How well do first-principles methods describe L11 PtCu?

### Lattice constant a
| source | value | notes |
|---|---|---|
| expt. | 2.7 Å | L1_1 (rhombohedral, ordered) |
| GGA-PBE | 2.736 Å | calculated |
| r²SCAN | 2.717 Å | calculated |
| GGA-PBEsol | 2.701 Å | calculated |

### Debye temperature
| source | value | notes |
|---|---|---|
| expt. | 314 K | from the low-temperature heat capacity, on a sample with 50.44 at.% Pt |
| GGA-PBEsol | 332.6 K | calculated |
| r²SCAN | 318 K | calculated |
| LDA | 341.9 K | calculated |
| EAM (force field) | 247.6 K | calculated |
| SevenNet-l3i5 (machine-learned potential) | 268.4 K | calculated |

### Lattice constant c
| source | value | notes |
|---|---|---|
| expt. | 12.9 Å | L1_1 (rhombohedral, ordered) |
| GGA-PBEsol | 12.76 Å | calculated |
| r²SCAN | 12.79 Å | calculated |
| GGA-PBE | 12.96 Å | calculated |